DFT results

| compound | space group | case | theory | remark | result | experimental value |
|---|---|---|---|---|---|---|
| B2 GaNi | - | - | DFT (PBEsol) | - | DOS within ~0.2 eV of EF 0.428 states/eV per atom; Fermi-surface average of vF 7.317 10⁵ m/s; Hill-averaged shear modulus GH 49.69 GPa; aggregate Young's modulus Y (VRH) 136.5 GPa; C11 205.0 GPa; C12 167.5 GPa | - |
| indium trifluoride (InF3) | Pm-3m, No. 221 | under biaxial strain of -3% in the (110) plane | GW (G0W0@PBE) | - | calculated bandgap energy 7.32 eV | unstrained InF3 (R-3c): band gap 8.2 eV |
| Ca2SbTaO6 | I4/m, No. 87 | pressurized to 2 GPa | PET-OMat-S (machine-learned potential) | - | volume per atom 13.7 Å^3/atom | - |
| cubic perovskite caesium cadmium fluoride | - | +2% biaxial strain parallel to (001), zero out-of-plane strain | r2SCAN meta-GGA | - | ΔE vs. the undeformed cell 5.449 meV per atom; avg. in-plane stress (+ = tension) 2.818 GPa | - |
| CoVSi | F-43m, No. 216 | under biaxial strain of -2% in the (001) plane | SevenNet-l3i5 (machine-learned potential) | - | volume per atom 13.4 Å^3/atom | unstrained CoVSi (Pnma): volume 12.23 Å³/atom (293 K, diffraction) |
| Nb3Hf5N8 | P2/m, No. 10 | -0.5% [100] uniaxial strain | DFT (PBE) | - | DOS within ~0.4 eV of EF 0.321 states/eV per atom; ΔE vs. the undeformed cell 0.311 meV per atom; uniaxial stress σ (positive in tension) -1.649 GPa | - |
| GeSi2N4 | Pm | -1.5% uniaxial strain along [100] | HSE06@PBE | - | calculated bandgap energy 5.22 eV | - |
| Gd2Au2GaSb | P-6m2 | - | SevenNet-0 (machine-learned potential) | - | Hill-averaged shear modulus GH 18.62 GPa; aggregate Young's modulus Y (VRH) 51.46 GPa; C11 148.2 GPa; C12 107.3 GPa; C13 60.81 GPa; C33 55.92 GPa | - |
| NbCu2KSe4 | Ama2, No. 40 | - | DFT (PBE) | doubtful | hole conductivity effective mass (directional harmonic mean) 0.939 mₑ | - |
| V2NiPtO6 | Pbam, No. 55 | - | r2SCAN meta-GGA | - | magnetic moment 0.42 μB per atom | - |
| EuGd2O3 | Imm2, No. 44 | - | HSE03 | - | magnetic moment 0.00 μB per atom | - |
| Na5InGe2 | P21/m | +0.8% uniaxial strain along [100] | DFT (PBEsol) | - | distance from In to its farthest first-shell neighbor 2.542 Å; mean lateral strain ε_lat -0.192 % | - |
| cobalt monoselenide (CoSe) | P63/mmc, No. 194 | pressurized to 1.5 GPa | PET-OMat-S (machine-learned potential) | - | minimum optical phonon frequency ω_min at the Γ point (imaginary modes negative) 88.59 cm⁻¹ | - |
| ordered TaSi0.5Ge1.5 | Amm2, No. 38 | - | RPBE | - | E_f -0.15 eV/atom | - |
| InNbO4 | Cmmm | at 15 GPa | r2SCAN meta-GGA | - | calculated direct gap Eg,dir 2.770 eV | - |
| CuSnAlAs2 | Pmmm | - | r2SCAN meta-GGA | - | E_f 0.21 eV/atom | - |